tetragonal MgPd<sub>2</sub>Sc<sub>3</sub> (space group P4/mmm); r²SCAN; theoretical band gap: 0.00 eV
monoclinic AsSbSr<sub>2</sub>Zn (space group P2<sub>1</sub>/m); HSE06; formation energy: -0.99 eV/atom
chalcopyrite magnesium silicon phosphide (space group I-42d), at 1 GPa; PBEsol+D3(BJ); theoretical band gap: 0.95 eV [experiment: MgSiP2 (chalcopyrite, I-42d) at ambient pressure: band gap 2.34 eV (UV-vis-NIR transmittance)]
hexagonal cobalt diboride (space group P6<sub>3</sub>/mmc); HSEsol (remark: without LO-TO splitting); highest zone-center phonon: 719 cm-1
tetragonal PdRhSc<sub>2</sub> (space group P4/mmm); HSE06 (remark: without LO-TO splitting); highest zone-center phonon: 303 cm-1
Sb3GaS4Te2 (space group Cm); HSE06; volume: 34.8 Å³/atom
orthorhombic C<sub>4</sub>Si<sub>3</sub>Ti (space group Amm2), +1.5% uniaxial strain along [010]; PBEsol; volume: 11.0 Å³/atom
hexagonal Ag<sub>3</sub>Cu<sub>2</sub>Mg<sub>3</sub> (space group P-62m); PBEsol; theoretical band gap: 0.00 eV
tetragonal Cu<sub>2</sub>Pd<sub>3</sub>V (space group P4/mmm); PBEsol; resistivity times mean free path, ρλ (in the basal plane): 6.854 10⁻¹⁶ Ω m²; resistivity times mean free path, ρλ (along c): 12.94 10⁻¹⁶ Ω m²; Poisson's ratio (Hill average): 0.336; longitudinal speed of sound in a polycrystal: 5.290 km/s; transverse speed of sound in a polycrystal: 2.631 km/s; elastic Debye temperature: 371.6 K
ScPt2Pb (space group Fm-3m), on the lattice of ScCo2Pb; HSE06 (remark: without LO-TO splitting); highest zone-center phonon: 222 cm-1
rock-salt zinc selenide, +3% biaxial strain in the (001) plane; PET-OMat-S (machine-learned potential); volume: 20.2 Å³/atom [experiment: unstrained ZnSe (F-43m): volume 22.55 Å³/atom (diffraction)]
trigonal As<sub>2</sub>Be<sub>2</sub>Sr (space group P-3m1); HSE06; volume: 19.0 Å³/atom
InGa2Al2N5 (space group Cm); r²SCAN; electron effective mass: 0.22 m_e
Ti4GaSi (space group I422); PBEsol; formation energy: -0.54 eV/atom
YSAt (space group P21/m); r²SCAN; formation energy: -2.05 eV/atom
cubic Ag<sub>4</sub>In<sub>4</sub>Ti<sub>3</sub>Zr (space group P-43m); PBEsol; transverse speed of sound in a polycrystal: 2.202 km/s; elastic Debye temperature: 267.7 K
Nb3GaC2 (space group P63/mmc); PET-OMAD-S (machine-learned potential); bulk modulus: 188 GPa
monoclinic Hf<sub>2</sub>Ni<sub>6</sub>Sc<sub>3</sub>Zr (space group C2/m); PET-OMat-S (machine-learned potential); shear modulus (Hill average): 38.21 GPa; Young's modulus (Hill average): 103.9 GPa; highest zone-centre vibration of the computed cell: 230.5 cm⁻¹; Poisson's ratio (Hill average): 0.360; longitudinal speed of sound in a polycrystal: 4.646 km/s; transverse speed of sound in a polycrystal: 2.173 km/s
Cd7S3Te4 (space group Imm2); PBEsol (remark: without LO-TO splitting); highest zone-center phonon: 279 cm-1
CaMn2P2 (space group P-3m1), +1.5% uniaxial strain along [0001], other dimensions held; TPSS; theoretical band gap: 0.00 eV
tetragonal CdGaZn<sub>2</sub> (space group P4/mmm); r²SCAN; volume: 17.7 Å³/atom
hexagonal Ag<sub>5</sub>In (space group P-6m2); PET-MAD-S 1.6 (machine-learned potential); lowest optical phonon at the zone centre (negative if imaginary): 36.73 cm⁻¹
monoclinic Ag<sub>2</sub>Al<sub>2</sub>CuPt (space group C2); PBEsol (remark: doubtful: the cells may differ in a second way, such as a distortion that only some of them made, so their differences needn't come from the stated change); electron-phonon coupling constant λ: 0.404; electrons' mean free path at 300 K: 8.920 nm
monoclinic ordered Cs<sub>0.75</sub>Rb<sub>1.25</sub>S (space group Pm); r²SCAN; lattice constant a: 8.409 Å; lattice constant b: 5.232 Å; lattice constant c: 10.29 Å; density: 3.501 g/cm³; mean distance to the nearest neighbour: 3.345 Å; β of the conventional cell: 90.25 °